Computed values

We ran HSE06@PBE on a nanosheet of monoclinic SnSSe (P21/m, #11) (1 layer thick) and found that its valence band maximum below the vacuum level is 6.6 eV. When tetragonal ordered Mg0.5Cd0.5Cu2 (I-4m2, #119) is calculated with MACE-MPA-0 (machine-learned potential), the cell volume per atom is 15 Å³/atom. When a neutral boron interstitial defect in tetragonal Hf3Ge2 (P4/mbm, #127) (30-atom simulation cell) is calculated with PBE, the maximum host-atom displacement Δr_max is 0.367 angstrom. When orthorhombic Cu2MgO3 (Pmmn, #59) is calculated with PBE, the lattice constant a is 4.071 angstrom, the b lattice parameter is 9.492 angstrom, the lattice constant c is 3.241 angstrom, the calculated density is 5.287 g/cm3, the mean nearest-neighbour distance is 1.945 angstrom and the smallest interatomic separation is 1.908 angstrom. Experiment gives it a = 4, b = 9.35, c = 3.19 Å (diffraction, on the paper's own axes). We ran PET-OMat-S (machine-learned potential) on trigonal AlGa3N3P (P3m1, #156) and found that its elastic tensor component C44 is 65.08 GPa, its ν_H is 0.260 and its Vickers hardness (empirical model) is 11.03 GPa. When the (0001) face of C40 chromium disilicide (film thickness 10.5 Å) is calculated with r²SCAN (remark: doubtful), the electron work function is 4.2 eV. When CrSi2 (P6222) is measured, the work function is 3.9 eV (approximate mid-value of reported values). We ran HSE06 on Hf3Si3N8 (R3) and found that its computed max. energy gap near E_F is 3.908 eV and its computed energy gap between occupied and unoccupied states is 3.908 eV. We ran PET-OMAD-S+D3(BJ) (machine-learned potential) on orthorhombic ordered In0.5Ga0.5As0.375P0.625 (Amm2, #38) and found that its modulus of rigidity (Hill average) is 33.48 GPa, its VRH Young's modulus is 86.70 GPa, its maximum zone-centre phonon frequency ω_max of the modelled cell is 366.0 cm^-1, its energy of mixing ΔE_mix (reference states: InGaAs2 and InGaP2, both in space group Amm2) is 3.121 meV/atom, its ν_H is 0.295 and its Vickers hardness (empirical model) is 5.055 GPa.